When zinc pyrovanadate (Zn$_{2}$V$_{2}$O$_{7}$) (P2$_{1}$/c, #14) is calculated with a learned potential, at 300 K with vibrations, on a structure that the potential relaxed and DFT didn't, the volume at 300 K with vibrations by a learned potential is 11.84 Å³ per atom. As measured, Zn2V2O7 (C2/m) has a volume of 12.71 Å³/atom (diffraction).

When Pd$_{5}$TlP$_{3}$ (Cmcm, #63) is calculated with a learned potential, at 300 K with vibrations, on a structure that the potential relaxed and DFT didn't, the volume at 300 K with vibrations by a learned potential is 16.85 Å³ per atom.

When YZr$_{3}$P$_{4}$ (Pm$\bar{3}$m, #221) is calculated with a learned potential, at 300 K with vibrations, on a structure that the potential relaxed and DFT didn't, the volume at 300 K with vibrations by a learned potential is 19.13 Å³ per atom.

We ran a learned potential, at 300 K with vibrations, on a structure that the potential relaxed and DFT didn't on Cu$_{2}$ZnAl (Pnma, #62) and found that its volume at 300 K with vibrations by a learned potential is 13.16 Å³ per atom.

When Y$_{3}$MgRh$_{4}$ (Im$\bar{3}$m, #229) is calculated with a learned potential, at 300 K with vibrations, on a structure that the potential relaxed and DFT didn't, the volume at 300 K with vibrations by a learned potential is 18.52 Å³ per atom.

When K$_{5}$Sr$_{2}$P$_{3}$ (P6$_{3}$mc, #186) is calculated with a learned potential, at 300 K with vibrations, on a structure that the potential relaxed and DFT didn't, the volume at 300 K with vibrations by a learned potential is 31.30 Å³ per atom.

We ran a learned potential, at 300 K with vibrations, on a structure that the potential relaxed and DFT didn't on NiPd2Zn4Ga (I4/mcm) and found that its volume at 300 K with vibrations by a learned potential is 14.26 Å³ per atom.

We ran a learned potential, at 300 K with vibrations, on a structure that the potential relaxed and DFT didn't on TiNiGe (Pnma, #62) and found that its volume at 300 K with vibrations by a learned potential is 13.85 Å³ per atom.

We ran a learned potential, at 300 K with vibrations, on a structure that the potential relaxed and DFT didn't on Y$_{2}$TiOs$_{3}$Al$_{8}$ (Cmcm, #63) and found that its volume at 300 K with vibrations by a learned potential is 17.07 Å³ per atom.

When NiSi$_{3}$P$_{4}$ (I$\bar{4}$2m, #121) is calculated with a learned potential, at 300 K with vibrations, on a structure that the potential relaxed and DFT didn't, the volume at 300 K with vibrations by a learned potential is 17.27 Å³ per atom. Experimentally, it has a volume of 17.22 Å³/atom (diffraction).

We ran a learned potential, at 300 K with vibrations, on a structure that the potential relaxed and DFT didn't on DyPtGa (Pnma, #62) and found that its volume at 300 K with vibrations by a learned potential is 19.25 Å³ per atom.

When Hf2Zr3Ir3H (P63/mcm) is calculated with a learned potential, at 300 K with vibrations, on a structure that the potential relaxed and DFT didn't, the volume at 300 K with vibrations by a learned potential is 17.06 Å³ per atom.

When Li$_{2}$Ti$_{3}$CuBi$_{3}$ (P6$_{3}$/mcm, #193) is calculated with a learned potential, at 300 K with vibrations, on a structure that the potential relaxed and DFT didn't, the volume at 300 K with vibrations by a learned potential is 19.44 Å³ per atom.

We ran a learned potential, at 300 K with vibrations, on a structure that the potential relaxed and DFT didn't on CaAuAl (Pnma) and found that its volume at 300 K with vibrations by a learned potential is 21.26 Å³ per atom.

We ran a learned potential, at 300 K with vibrations, on a structure that the potential relaxed and DFT didn't on Ni3MnO4 (C2/m) and found that its volume at 300 K with vibrations by a learned potential is 9.56 Å³ per atom.

We ran a learned potential, at 300 K with vibrations, on a structure that the potential relaxed and DFT didn't on Zr$_{3}$Mo$_{2}$Al$_{3}$B (P6$_{3}$/mcm, #193) and found that its volume at 300 K with vibrations by a learned potential is 16.63 Å³ per atom.